Calculated properties

Within HSEsol, a neutral gallium monovacancy in Sc4NiCu2Ga in R-3m (32-atom cell) is found to have a density of states within about 0.4 eV of the Fermi level of 0.503 states/eV per atom. Within DFT-PBEsol, the silver tantalate(101) surface in P4/mbm (8.0 Å film) is found to have a surface energy of 0.8 J/m2. Within DSH, a titanium atom occupying a calcium lattice site in ilmenite-type calcium tin oxide (1 in 8) is found to have a computed widest gap near the Fermi level of 4.152 eV, a computed gap between filled and empty levels of 2.029 eV, a net spin moment of the cell of 2 μB and a largest spin moment on one atom of 1.537 μB. As measured, undoped CaSnO3 (R-3) has a band gap of 4.4 eV (powder, optical absorption). A tin atom occupying a silicon lattice site in Heusler Co2FeSi (1 in 8) was studied in DFT (r2SCAN), where its density of states within about 0.4 eV of the Fermi level equals 0.328 states/eV per atom, its spin polarisation near the Fermi level equals -14.84 %, its net spin moment of the cell equals 47.9 μB and its largest spin moment on one atom equals 3.153 μB. Within PET-OMAD-S (machine-learned potential), MoPd2Si3 in Pmc21 (remark: without LO-TO splitting) is found to have a top optical phonon of 412 cm-1. Within HISS, Pb2O3 in P21/c is found to have a computed smallest direct gap of 2.593 eV. An iridium atom occupying a cobalt lattice site (next to 6 Sc and 3 Zn) in ScCoZn in P31m (1 in 9) was studied in DFT (r2SCAN), where its density of states within about 0.4 eV of the Fermi level equals 0.711 states/eV per atom. VFe8 in I4/mmm was studied in DFT (r2SCAN) (remark: doubtful), where its volume equals 12 Å³/atom. Within DFT (r2SCAN), the (10-10) surface of Co2AuCuSn4 in P-3m1 (3.5 Å film) is found to have a surface energy of 0.9 J/m2. Within DFT (r2SCAN), neutral nitrogen in an interstitial position in TaNb7 in I4/mmm (32-atom cell, Ta-rich) is found to have a defect formation energy of -2.7 eV. Within TM, a (100) film of La2SnSe5 (about 12 Å thick (on the ordered crystal's own axes), with S for the outermost Se) is found to have a density of states within about 0.2 eV of the Fermi level of 0.127 states/eV per atom. A nickel atom occupying a gold lattice site (4-fold site) in BaAu2GaAl in Cmme (1 in 12) was studied in DFT-PBEsol, where its lattice constant a equals 6.527 Å, its lattice constant b equals 6.496 Å, its lattice constant c equals 10.31 Å, its mean distance from the doped site to its 4 nearest neighbours equals 2.454 Å and its change in volume per atom equals -1.219 %.